When the yttrium tin germanide Y4Sn3Ge (Cm, no. 8) is calculated with r2SCAN meta-GGA, the enthalpy of formation is -0.88 eV per atom.

We ran MS-PBEl on zirconium disilicide (ZrSi2) (Cmcm, no. 63) and found that its cell volume per atom is 16.7 Å³ per atom. Experimentally, it has a volume of 16.79 Å³/atom (diffraction).

We ran DFT (PBEsol) on the Ti-W-Au compound Ti3W3Au2 (R32, no. 155) (remark: doubtful) and found that its resistivity ρ at 300 K is 148.8 uOhm cm.

We ran DFT (PBEsol) on AsGeNb (P4/nmm, no. 129) and found that its cell volume per atom is 16.6 Å³ per atom.

We ran DFT (PBEsol) on the Fe-Ir compound Fe5Ir (C2/m, no. 12) (remark: without LO-TO splitting) and found that its ω_max(Γ) is 324 cm-1.

When potassium aurate (KAuO2) (Cmcm, no. 63) (-1.5% biaxial strain in the (001) plane) is calculated with r2SCAN meta-GGA, the strain energy is 1.923 meV/atom and the average in-plane stress (tensile positive) is -1.110 GPa.

We ran HISS on Mg2CuAgAl2 (C2/m) and found that its cell volume per atom is 17.1 Å³ per atom.

We ran BLYP on the barium copper hafnium sulfide BaCu2HfS4 (I222, no. 23) and found that its computed E_g^dir is 1.701 eV.

We ran r2SCAN meta-GGA on the indium gallium aluminum nitride In2Ga3AlN6 (P3m1, no. 156) (remark: without LO-TO splitting) and found that its ω_max(Γ) is 803 cm-1.

When the strontium copper bismuth fluoride SrCuBiF (P4/nmm, no. 129) is calculated with PET-MAD-S 1.6 (machine-learned potential), the second-order elastic constant C44 is 30.26 GPa, the Poisson's ratio (Hill) is 0.342, the longitudinal sound velocity v_l (polycrystalline) is 3.255 km/s, the polycrystalline shear wave velocity is 1.596 km/s and the elastic Debye temperature θ_D is 191.1 K.

When Y4GaN5 (Immm) is calculated with AM05, the cell volume per atom is 13.5 Å³ per atom.

When the Nb-Mo compound NbMo3 (Immm, no. 71) is calculated with HSE06 hybrid DFT, the cell volume per atom is 15.9 Å³ per atom.

We ran r2SCAN+SOC on Ta2GaC MAX phase (P63/mmc) (+2.4% uniaxial strain along [1-100], other dimensions held) and found that its density of states within about 0.2 eV of the Fermi energy is 0.406 states/eV per atom, its strain energy is 8.501 meV/atom and its tension-positive uniaxial stress is 7.666 GPa.

When SSeSi (C2/m, no. 12) (at 3 GPa) is calculated with PET-OMat-S+D3(BJ) (machine-learned potential), the cell volume per atom is 22.1 Å³ per atom.

When MgYNiCu (F-43m) is calculated with r2SCAN meta-GGA, the enthalpy of formation is -0.18 eV per atom.

We ran SevenNet-l3i5+D3(BJ) (machine-learned potential) on BeBrI3Zn (P1, no. 1) and found that its cell volume per atom is 32.5 Å³ per atom.

When Ge2H6NaRb (Pm, no. 6) is calculated with PET-OMat-S (machine-learned potential) (remark: doubtful: it relaxed to a cell whose proportions differ from the given one's by over 8%), the lowest zone-center optical phonon frequency (negative if imaginary) is 45.25 cm-1.

When the Pd-Cu-Sn compound Pd2CuSn4 (R-3m, no. 166) (+0.8% biaxial strain in the (10-10) plane) is calculated with MACE-MPA-0 (machine-learned potential), the strain energy is 0.592 meV/atom and the average in-plane stress (tensile positive) is 0.553 GPa.

When Cd3S3SeZn (R3m, no. 160) is calculated with DFT (PBEsol) (remark: without LO-TO splitting), the ω_max(Γ) is 287 cm-1.

When the Nb-Co-Zn compound NbCo2Zn (Fm-3m, no. 225) (+2.4% biaxial strain in the (001) plane) is calculated with N12, the cell volume per atom is 12.7 Å³ per atom.

We ran DFT (PBEsol) on VNbW2C2 (Pm) (on the lattice of TaNbW2C2) and found that its computed band gap is 0.00 eV.

When the Nb-Ir-Ni compound Nb6IrNi (Pm-3, no. 200) is calculated with r2SCAN meta-GGA, the density of states within about 0.2 eV of the Fermi energy is 0.757 states/eV per atom.

We ran DFT (PBEsol) on AgAu5In (Cm) and found that its bulk elastic modulus is 147 GPa.

When the Sr-Au compound SrAu5 (P6/mmm, no. 191) (on the lattice of SrPt5) is calculated with DFT-LDA (remark: without LO-TO splitting), the ω_max(Γ) is 276 cm-1.

We ran PET-OMAD-S (machine-learned potential) on BeMg2CdTe4 (Cm) and found that its Voigt–Reuss–Hill shear modulus is 15.01 GPa, its Young's modulus E in the Hill approximation is 40.04 GPa, its highest phonon frequency at q = 0 for the cell used in the calculation is 433.9 cm-1, its mixing enthalpy with respect to Cm BeCd3Te4 and Cm BeMg3Te4 is 2.415 meV/atom, its Poisson's ratio (Hill) is 0.334 and its longitudinal sound velocity v_l (polycrystalline) is 3.598 km/s.

When Y2ScAlO6 (R-3) is calculated with DFT (PBEsol), the enthalpy of formation is -3.47 eV per atom.

When BiAsO4 (Pbcn) is calculated with DFT (PBEsol), the enthalpy of formation is -1.36 eV per atom. As measured, BiAsO4 (phase not stated) has a formation enthalpy of -795.21 kJ/mol (298.15 K).

When the magnesium zinc telluride Mg3ZnTe4 (P-43m, no. 215) is calculated with PET-OMat-S+D3(BJ) (machine-learned potential), the cell volume per atom is 31.8 Å³ per atom.

When the cadmium mercury telluride CdHg5Te6 (P3m1, no. 156) is calculated with CHGNet 0.3.0 (machine-learned potential) (remark: without LO-TO splitting), the ω_max(Γ) is 116 cm-1.

When the magnesium cadmium zinc telluride Mg2CdZnTe4 (Pmm2, no. 25) is calculated with DFT (PBEsol), the static ε_r is 9.7.

We ran r2SCAN+SOC on CGe3Si6 (R3m, no. 160) and found that its cell volume per atom is 18.9 Å³ per atom.

When wolframite indium tantalate (P2/c, no. 13) (+1% biaxial strain in the (001) plane) is calculated with DFT (PBEsol), the cell volume per atom is 12.2 Å³ per atom. In the lab, unstrained InTaO4 (P2/c) shows a volume of 11.98 Å³/atom (diffraction).